Simulation summary

Compound; Space group; System; Method; Mean atomic volume [Å³/atom]; experimental value
C4H5NO3; P212121; at 3 GPa; r2SCAN+D3(BJ); 7.8; C4H5NO3 (P212121) at ambient pressure: volume = 9.60 Å³/atom (295 K, diffraction)
rock-salt ZnS; Fm-3m; -; LDA; 15.2; ZnS (8-layer polytype, P63mc): volume = 19.71 Å³/atom (diffraction)